Simulation summary

orthorhombic Y2GeO5 (yttrium oxyorthogermanate) in Cmc21, No. 36, +1% (001) biaxial strain by SevenNet-l3i5 (machine-learned potential) → volume per atom 14.2 Å3/atom; vs measured: unstrained Y2GeO5 (C2/c): volume = 14.09 Å³/atom (300 K, diffraction)
rhombohedral TiO2 (titania) in R3m, No. 160 by LDA → volume per atom 10.6 Å3/atom; vs measured: TiO2 (P42/mnm): volume = 10.41 Å³/atom (diffraction)
hcp titanium, -1.2% (10-10) biaxial strain by vdW-DF → volume per atom 17.6 Å3/atom; vs measured: unstrained Ti (P63/mmc): volume = 17.66 Å³/atom (diffraction)
Ti2SSe3 in P-1 by r2SCAN+rVV10 → volume per atom 22.1 Å3/atom
CaSc3N in Pm-3m by r2SCAN → volume per atom 20.5 Å3/atom
NbRh3 in Pm-3m by r2SCAN+SOC → volume per atom 14.5 Å3/atom; vs measured: volume = 14.43 Å³/atom (diffraction)
hexagonal Cs3AgTe in P63/m, No. 176, uniaxial [0001] strain of -0.5% by r2SCAN → volume per atom 49.0 Å3/atom
Ti2VMoC4 in R3m by r2SCAN → volume per atom 9.9 Å3/atom
tetragonal BAl4As5 in I-4, No. 82 by PBEsol → volume per atom 20.7 Å3/atom
trigonal WSiGe in P3212, No. 153 by LDA → volume per atom 13.9 Å3/atom
Si3C2Ge in I-4m2, -1.5% biaxial strain in the (100) plane by HSE06 → volume per atom 13.0 Å3/atom
rhombohedral Be5STe4 in R3m, No. 160 by r2SCAN → volume per atom 21.0 Å3/atom
cubic Sr2ScRuO6 in Fm-3m, No. 225 by HSE06 (remark: not the ground state) → volume per atom 12.6 Å3/atom
trigonal ZnS (zinc(II) sulfide) in P3m1, No. 156 by PET-OMAD-S+D3(BJ) (machine-learned potential) → volume per atom 18.7 Å3/atom; vs measured: ZnS (4-layer polytype, P63mc): volume = 19.81 Å³/atom (diffraction)
trigonal Ti3Pt3Sn2Si in P3m1, No. 156 by PET-OMat-S (machine-learned potential) → volume per atom 19.1 Å3/atom
coesite (SiO2) in C2/c, -1% biaxial strain in the (010) plane by vdW-DF3-opt1 → volume per atom 11.3 Å3/atom; vs measured: unstrained SiO2 (C2/c): volume = 11.39 Å³/atom (diffraction)
tetragonal ZnCN2 (zinc carbodiimide) in I-42d, No. 122, uniaxial [110] strain of -1.5% by r2SCAN → volume per atom 12.9 Å3/atom; vs measured: unstrained ZnCN2 (I-42d): volume = 13.16 Å³/atom (293 K, diffraction)
tetragonal LaScP2 in P4/mmm, No. 123 by PET-MAD-S 1.6 (machine-learned potential) → volume per atom 23.9 Å3/atom
Co3PtAl4 in R3 by PET-OMat-S (machine-learned potential) → volume per atom 12.9 Å3/atom
monoclinic Mg2SnPbS2Se2 in Cm, No. 8, uniaxial [001] strain of -2% by r2SCAN+rVV10+SOC → volume per atom 22.6 Å3/atom
Fe6AlGaSi4 in I4/mmm, +3% uniaxial strain along [001] by r2SCAN → volume per atom 10.7 Å3/atom
MoPd4 in I4/m, +2% biaxial strain in the (001) plane by r2SCAN-L → volume per atom 15.3 Å3/atom
orthorhombic YZrAg2 in Amm2, No. 38 by HSE06 → volume per atom 22.4 Å3/atom
tetragonal Ca3AgMg2 in P4/mmm, No. 123 by HSE06 → volume per atom 29.9 Å3/atom
trigonal GaAl2PAs2 in P3m1, No. 156 by r2SCAN → volume per atom 22.0 Å3/atom
rhombohedral Mg2CdZn2O5 in R-3m, No. 166 by BEEF-vdW → volume per atom 10.8 Å3/atom
tetragonal TiZrNb2Si2 in I4mm, No. 107 by MACE-MPA-0 (machine-learned potential) → volume per atom 17.4 Å3/atom
WGa in Cmcm by r2SCAN → volume per atom 15.1 Å3/atom
Ge2N2O in Cmc21, +3% uniaxial strain along [010] by r2SCAN → volume per atom 14.1 Å3/atom; vs measured: unstrained Ge2N2O (Cmc21): volume = 13.68 Å³/atom (diffraction)
monoclinic BaPd2Sn2 in C2/m, No. 12, uniaxial [100] strain of +2.4% by HSE06 → volume per atom 25.6 Å3/atom
Ti2MoSn in P4/mmm by r2SCAN+rVV10 → volume per atom 17.2 Å3/atom
orthorhombic Ba2As2O7 (barium pyroarsenate) in Imma, No. 74 by HSE06 → volume per atom 12.9 Å3/atom